Q: What does DD-r2SCANH give for wurtzite MgSe (P63mc) (+2.4% biaxial strain in the (11-20) plane)?
A: The calculated minimum vertical band gap is 4.261 eV.
Experimentally, unstrained MgSe (zinc blende, F-43m) has a band gap of 4.05 eV (300 K).

Task: estimate the PBEsol+D3(BJ)-ATM result for CaCdAsH (No. 186) (same cell size and shape as CaCdPH) (remark: without LO-TO splitting).
Answer: highest-frequency Γ mode without LO–TO splitting 1424 cm-1

Task: estimate the HISS result for ScNi4Cu (F-43m) (at 4 GPa).
Answer: calculated Eg 0.00 eV

Q: What does r2SCAN give for Sc6Co2NiPt3 (I4mm) (remark: doubtful)?
A: The GH is 59.02 GPa, the E_Hill is 153.3 GPa, the highest Γ-point phonon frequency of the simulation cell is 290.1 cm-1, the formation energy referenced to the P4/mmm phases of Sc3CoNi2 and Sc3CoPt2 is -5.211 meV atom⁻¹, the Poisson's ratio from the Hill-averaged bulk and shear moduli is 0.299 and the longitudinal acoustic velocity (polycrystalline average) is 4.915 km/s.

Task: estimate the optB88-vdW+U result for SrCo3O4 (P4/mmm).
Answer: max. atomic spin moment ms 2.733 Bohr magnetons

Task: estimate the r2SCAN result for Ca3Hf3Sb2P4 (P-1).
Answer: enthalpy of formation -1.22 eV/atom

Task: estimate the r2SCAN result for In4GaN5 (No. 12).
Answer: enthalpy of formation 0.07 eV/atom

Task: estimate the PBEsol result for Mn2GeSe4 (I-42m).
Answer: volume 23.9 A^3/atom
Experiment gives Mn2GeSe4 (Pnma) a volume of 23.35 Å³/atom (diffraction).

Q: What does SevenNet-l3i5 (machine-learned potential) give for NiRu2 (No. 164)?
A: The wavenumber of the lowest-lying optical phonon at the Brillouin zone centre (negative if imaginary) is 83.73 cm-1.

Task: estimate the r2SCAN result for zinc indium selenide (No. 111).
Answer: wavenumber of the lowest-lying optical phonon at the Brillouin zone centre (negative if imaginary) 55.69 cm-1

Q: What does MS2 give for K2ZrTaO6 (Fm-3m)?
A: The electronic density of states near the Fermi level (within about 0.2 eV) is 0.520 states/eV per atom.

Task: estimate the SOGGA result for SrLaO4 (No. 8) ((100) plane strained biaxially by +2.25%) (remark: doubtful: the average over energy may be far from the value at the Fermi level itself, and can even change the other way).
Answer: electronic density of states near the Fermi level (within about 0.2 eV) 1.093 states/eV per atom

Q: What does PET-MAD-S 1.6 (machine-learned potential) give for Ga2BP3 (No. 44)?
A: The volume is 17.0 A^3/atom.

Q: What does DSH give for scandium niobate (No. 12) ((001) plane strained biaxially by +0.8%)?
A: The calculated Eg is 6.17 eV.
When unstrained ScNbO4 (monoclinic wolframite-type, P2/c) is measured, the band gap is 4.8 eV (powder, UV-vis diffuse reflectance).

Task: estimate the PBEsol+U+SOC result for SrPtSn2Si (No. 107).
Answer: electronic density of states near the Fermi level (within about 0.2 eV) 0.267 states/eV per atom

Task: estimate the PBEsol result for Ag5H4F (No. 166).
Answer: volume 10.7 A^3/atom

Task: estimate the PBEsol result for BeHF (No. 24) ((100) plane strained biaxially by -1%).
Answer: wavenumber of the lowest-lying optical phonon at the Brillouin zone centre (negative if imaginary) 127.5 cm-1, mean electronic dielectric constant ε∞ 2.183 and long-wavelength refractive index n∞ averaged over polarisation directions 1.478

Task: estimate the r2SCAN result for AgAu3In8 (No. 221).
Answer: bulk modulus 63 GPa

Q: What does MN12-SX give for GeH (P-3m1) (on the lattice of SiH)?
A: The calculated Eg is 1.35 eV.

Task: estimate the HSE06 result for Ba2SrPbPt2O6 (Cm) (-0.8% biaxial strain in the (010) plane).
Answer: distance from oxygen to the furthest atom in its first coordination sphere 2.057 angstrom and ε⊥ (normal to the (010) plane) 0.347 %

Q: What does mBJ give for Cu3NbSe3Te (No. 160)?
A: The hole effective mass (harmonic mean over directions) is 0.649 m0.

Q: What does SG4 give for Ge3Si2C (No. 156)?
A: The electronic density of states near the Fermi level (within about 0.2 eV) is 0.110 states/eV per atom, the GH is 55.77 GPa, the E_Hill is 139.9 GPa, the second-order elastic constant C11 is 162.8 GPa, the second-order elastic constant C12 is 60.02 GPa and the second-order elastic constant C13 is 47.93 GPa.

Q: What does r2SCAN give for GaAl3N3P (No. 8) ((010) plane strained biaxially by +1.5%) (remark: without LO-TO splitting)?
A: The highest-frequency Γ mode without LO–TO splitting is 647 cm-1.

Task: estimate the HSE06 result for Cd6SeSTe4 (No. 5).
Answer: volume 28.9 A^3/atom

Q: What does PBEsol give for trichromium silicide (No. 225) (uniaxial ε_[001] = +1.6%, ε⊥ = 0)?
A: The magnetic moment per atom is 0.27 Bohr magnetons per atom.

Task: estimate the PBEsol result for HfMoSn2S8 (C2/m) (-0.75% biaxial strain in the (010) plane) (remark: without LO-TO splitting).
Answer: highest-frequency Γ mode without LO–TO splitting 338 cm-1

Q: What does HSE06 give for kesterite CZTS (uniaxial strain ∥ [001]: -4.5%)?
A: The calculated Eg is 1.25 eV.

Q: What does PET-OMAD-S (machine-learned potential) give for CuCdGaS3 (No. 8) ((001) plane strained biaxially by +1.5%)?
A: The wavenumber of the lowest-lying optical phonon at the Brillouin zone centre (negative if imaginary) is 59.60 cm-1.

Task: estimate the r2SCAN result for NbVRh4Sn2 (Cmmm) (remark: not the ground state).
Answer: volume 15.7 A^3/atom

Task: estimate the PBEsol result for Ca4MgSe5 (No. 166).
Answer: CBM effective mass 0.40 m0

Task: estimate the PBEsol result for Zn2SeTe (R3m) (+3% biaxial strain in the (0001) plane).
Answer: strain energy Es 13.51 meV atom⁻¹ and mean in-plane stress σ∥ (positive = tensile) 3.081 GPa

Q: What does PBEsol give for orthorhombic perovskite lanthanum gallate ((001) plane strained biaxially by -0.75%)?
A: The static dielectric constant ε0 is 26.7.
As measured, LaGaO3 (Pnma) has a static permittivity of 27 (by microwave measurement, on a polycrystal).